DFT results

compound; symmetry; case; theory; remark; net magnetization [μB/atom]; experiment
(11-20) VInMgCl6 surface; P312; 6.3 Å thick film; hybrid DFT (HSE06); -; 0.22; -
ZrCo2Al; Fm-3m; (110) surface, 6.4 Å film; DFT-PBEsol; -; 0.00; -
SrRhF6; R-3m; (11-20) surface, 3.6 Å film; PBEsol+SOC; -; 0.10; -
AlPtU; P-62m; -; PBEsol+SOC; -; 0.55; saturation moment per atom 0.46 μB (magnetisation along the easy c axis)
(11-20) V2O3 surface; R-3; 7.2 Å thick film; DFT (r2SCAN); doubtful; 0.47; -
MnIr5; -; (010) film, about 11 Å thick, with Pt for the outermost Ir; DFT-PBEsol; -; 0.49; -
(10-10) CuRh3Fe2 surface; P-3m1; 10.8 Å thick film; hybrid DFT (HSE06); -; 1.66; -
(10-11) hcp Ni surface; P63/mmc; 3.7 Å thick film; DFT-PBEsol; -; 0.70; -
Ni2Cu; C2/c; (100) surface, 9.5 Å film; DFT (r2SCAN); -; 0.46; -
(010) Al5NiRh6 surface; Cmmm; 18.8 Å thick film; DFT-PBEsol; -; 0.10; -
FeCo3Pd2; P-3m1; (10-10) surface, 9.0 Å film; r2SCAN+rVV10; -; 1.56; -
(001) PuCs2O2Cl4 surface; C2/m; 5.9 Å thick film; hybrid DFT (HSE06); -; 0.22; -
OsCoSr2O6; I4/m; -; SOGGA; -; 0.42; -
IrCoCuAl; F-43m; (110) surface, 6.2 Å film; DFT (r2SCAN); -; 0.45; -
Pt3Ni7; Pmm2; (110) surface, 4.2 Å film; DFT (r2SCAN); -; 0.77; -
(010) Ni3Pt surface; C2/m; 6.5 Å thick film; DFT-PBEsol; -; 0.64; -